Crystal  Space group  Case  lab value  Theory  Remark  Result
δ-titanium hydride  -  -  formation enthalpy = -144 kJ/mol, or -0.497 eV/atom (cubic, 298 K)  LAK  -  formation energy from the elements -0.50 eV/atom
cubic perovskite barium titanate  -  -  volume = 12.89 Å³/atom (diffraction)  r2SCANh  -  cell volume per atom 12.6 Å3/atom
Nb2AlC MAX phase  -  -  Debye temperature = 577 K (polycrystal, from elastic constants, ultrasonic speeds of sound)  hybrid DFT (HSE06)  -  Debye characteristic temperature 593 K
filled skutterudite PrFe4P12  -  -  volume = 14.03 Å³/atom (diffraction)  revPBE  -  cell volume per atom 14.3 Å3/atom
kotoite-type nickel orthoborate  -  -  a = 4.459, b = 5.396, c = 8.297 Å (diffraction, on the paper's own axes)  r2SCAN+U  -  unit-cell parameter a 4.467 angstrom; cell parameter along the b axis 5.408 angstrom; unit-cell parameter c 8.312 angstrom
L10 PtHg  -  -  -  SCAN  -  formation energy from the elements 0.07 eV/atom
A15 trichromium silicide  -  -  shear modulus = 137 GPa, Young's modulus = 351 GPa, Poisson's ratio = 0.286, C11 = 416 GPa, C12 = 98.7 GPa  RPBE  -  rigidity modulus μ of the isotropic aggregate 149 GPa; E (polycrystalline average) 369 GPa; isotropic Poisson's ratio 0.237; elastic stiffness coefficient c11 459 GPa; elastic stiffness coefficient c12 122 GPa; elastic stiffness coefficient c13 122 GPa
C15 Laves phase TaV2  -  -  -  MS2  -  net spin moment 0.00 μB/atom
face-centered cubic lead  -  -  volume = 30.32 Å³/atom (diffraction)  revPBE  -  cell volume per atom 32.9 Å3/atom
CaZn2P2  P-3m1  on the r2SCAN structure  -  G0W0 and the Wannier-Mott model, for the lowest exciton, which may be dark or indirect  estimated for the indirect exciton, with the direct one at 2.02 eV, and with the binding by the Wannier–Mott model  theoretical optical bandgap (E_g^opt) 1.75 eV
marcasite iron ditelluride  Pnnm  -  -  r2SCAN0  -  spin magnetic moment of Fe 2.58 μ_B
russellite bismuth tungstate  -  -  volume = 13.55 Å³/atom (diffraction)  revTPSS  -  cell volume per atom 13.6 Å3/atom